Calculated properties

We ran DFT-PBE on HYO2 in Pmn21 and found that its enthalpy of formation is -2.65 eV per atom. We ran vdW-DF2 on Ti2PBr in P-6m2 (remark: doubtful: it includes the strain energy of another functional's geometry) and found that its enthalpy of formation is -0.78 eV per atom. We ran MS2 on ordered Ga0.25Al0.75As0.5Sb0.5 in Pm (remark: doubtful: it includes the strain energy of another functional's geometry) and found that its enthalpy of formation is -0.34 eV per atom. When a 2D form of ZrSeTe in R3m (1 layer) is calculated with rSCAN (remark: doubtful: it includes the strain energy of another functional's geometry), the enthalpy of formation is -1.17 eV per atom. When SrCaTiSnO6 in Pmmm is calculated with DFT (LDA) (remark: doubtful: it includes the strain energy of another functional's geometry), the enthalpy of formation is -2.99 eV per atom. We ran DFT-PBEsol on In2Ga3AlAs6 in Cm and found that its enthalpy of formation is -0.27 eV per atom. We ran PET-OMAD-S (machine-learned potential) on Sc2In3AlN6 in C2/m and found that its enthalpy of formation is -0.76 eV per atom. We ran PET-OMAD-S (machine-learned potential) on MgPb4SnSe5S in Pm and found that its enthalpy of formation is -0.62 eV per atom. When beta-AgMgSb is calculated with DFT-PBE, the enthalpy of formation is -0.14 eV per atom. When GeSb2Te4 (phase not stated) is measured, the formation enthalpy is -92 kJ/mol. We ran r2SCAN+rVV10 on GeSb2Te4 in R3m (remark: doubtful: it includes the strain energy of another functional's geometry) and found that its enthalpy of formation is -0.10 eV per atom. When orthorhombic SrNbO3 is calculated with SevenNet-0 (machine-learned potential), the enthalpy of formation is -2.80 eV per atom. We ran PET-MAD-S 1.6 (machine-learned potential) on InAlS3 in R3c and found that its enthalpy of formation is -0.97 eV per atom. We ran DFT-PBE on W2MoO9 in P-3m1 (remark: doubtful: it includes the strain energy of another functional's geometry) and found that its enthalpy of formation is -2.11 eV per atom. When Ga3Al2InSb6 in Cm is calculated with MACE-MPA-0 (machine-learned potential), the enthalpy of formation is 0.04 eV per atom. In experiments on HfTiO4 (orthorhombic alpha-PbO2 type, disordered, Pbcn), the formation enthalpy is -2034 kJ/mol (powder, 298 K, oxide-melt solution calorimetry with tabulated oxide enthalpies). We ran SevenNet-l3i5 (machine-learned potential) on ordered Hf0.5Ti0.5O2 in C2/m and found that its enthalpy of formation is -3.29 eV per atom. We ran DFT (LDA) on Mg2Hg2STe3 in Pmm2 and found that its enthalpy of formation is -0.57 eV per atom.